{"formula": "WP2", "sg": "Cmc21", "xc": "DFT (PBEsol)", "average volume per atom [Å³ per atom]": 14.5, "experiment": "volume = 14.64 Å³/atom (diffraction)"}
{"formula": "Pb2TiSnO6", "sg": "P4/mmm", "xc": "DFT (PBE)", "elastic stiffness coefficient c33 [GPa]": 262.4, "elastic stiffness coefficient c44 [GPa]": 80.99, "polycrystalline Poisson's ratio ν (Hill average)": 0.271, "longitudinal acoustic velocity (polycrystalline average) [km s⁻¹]": 5.560, "S-wave velocity of the polycrystalline material [km s⁻¹]": 3.117, "Debye temperature from elastic constants [K]": 433.9}
{"formula": "ScInO3", "sg": "R32", "xc": "DFT-LDA", "me* [m_0]": 0.34}
{"formula": "thortveitite-type scandium pyrosilicate", "case": "+3% biaxial strain in the (001) plane, other dimensions held", "xc": "DFT (PBEsol)", "remark": "doubtful: the differences between the cells may be largely numerical noise or rounding", "hole effective mass (harmonic mean over directions) [m_0]": 2.086}
{"formula": "3R-copper aluminum dioxide", "xc": "DFT-LDA", "average volume per atom [Å³ per atom]": 9.7, "experiment": "volume = 10.04 Å³/atom (diffraction)"}
{"formula": "SnTiSe4", "sg": "Imma", "xc": "MACE-MPA-0 (machine-learned potential)", "average volume per atom [Å³ per atom]": 26.0}
{"formula": "ordered CdTe0.5Se0.5", "sg": "Cm", "xc": "DFT (PBEsol)", "hole effective mass (harmonic mean over directions) [m_0]": 0.123}
{"formula": "TiNi4GeO8", "sg": "F-43m", "case": "+2.25% biaxial strain in the (111) plane", "xc": "DFT (PBEsol)", "net magnetic moment μ [μB per atom]": 0.57}
{"formula": "VHfSe4", "sg": "R-3m", "xc": "DFT (PBEsol)", "calculated density [g/cm3]": 7.313, "average nearest-neighbor distance ⟨dNN⟩ [Å]": 2.658, "a-axis length [Å]": 4.363, "c-axis lattice parameter [Å]": 22.53, "d_avg (Se site to first-shell neighbours) [Å]": 2.867}
{"formula": "beta-indium(II) selenide", "case": "+1.5% biaxial strain in the (0001) plane", "xc": "PBE+D3(BJ)", "lowest q = 0 optical phonon frequency ν_opt (minus sign if imaginary) [cm^-1]": 17.84}
{"formula": "MgI2 (magnesium diiodide)", "sg": "R-3m", "case": "-2.4% biaxial strain in the (0001) plane", "xc": "PBE+D3(BJ)", "lowest q = 0 optical phonon frequency ν_opt (minus sign if imaginary) [cm^-1]": 66.20}
{"formula": "ordered In0.125Ga0.875Se0.5S0.5", "sg": "Cm", "xc": "PBE+D3(BJ)", "hole effective mass (harmonic mean over directions) [m_0]": 0.305}